DFT results

Y₃IrZn₂ intermetallic in P4/mmm | r²SCAN | cell volume per atom 21.7 Å3/atom
Fe₃Co₃Pd₂ intermetallic in P4mm | EAM (force field) | cell volume per atom 12.2 Å3/atom
MgHfNi₄ intermetallic in F-43m | revTPSS | cell volume per atom 12.8 Å3/atom
InO₄V-III, at a pressure of 10 GPa | PBEsol | cell volume per atom 12.0 Å3/atom; vs experimental value: InO4V (Cmcm) at ambient pressure: volume 13.53 Å³/atom (diffraction)
Zr₅CrN₆ (zirconium chromium nitride) in C2/m | PET-OMat-S (machine-learned potential) (remark: not the ground state) | cell volume per atom 11.7 Å3/atom
Li₄Ag intermetallic in I4/m | PBEsol | cell volume per atom 16.7 Å3/atom
LaPtGe in P63/mmc | PBEsol | cell volume per atom 22.2 Å3/atom
MnPd₄CuGa₂ intermetallic in P4/mmm, at a pressure of 3 GPa | PBEsol | cell volume per atom 13.6 Å3/atom
Zn3SiS2F6 in P-3m1 | rev-vdW-DF2 | cell volume per atom 16.1 Å3/atom
δ-Pd2Al3 in P-3m1, -1% uniaxial strain along [1-100] | CHGNet 0.3.0 (machine-learned potential) | cell volume per atom 16.3 Å3/atom
ZrIr₈ intermetallic in I4/mmm | MS-PBEl | cell volume per atom 14.6 Å3/atom
CInNNb in P-6m2 | vdW-DF3-opt2 | cell volume per atom 12.2 Å3/atom
LaAu in Pnma | PET-OMat-S (machine-learned potential) | cell volume per atom 27.8 Å3/atom
BiBr₂Pb₄Sb in P2/m | r²SCAN | cell volume per atom 34.4 Å3/atom
C₂₀H₁₄F₄O₄ in P-1 | r2SCAN+D3(BJ) | cell volume per atom 9.9 Å3/atom; vs experimental value: volume 10.13 Å³/atom (203 K, diffraction)
Ca2FeO3Cl in P4/nmm, -2% biaxial strain in the (001) plane | PBEsol | cell volume per atom 13.7 Å3/atom; vs experimental value: unstrained Ca2FeO3Cl (P4/nmm): volume 14.44 Å³/atom (diffraction)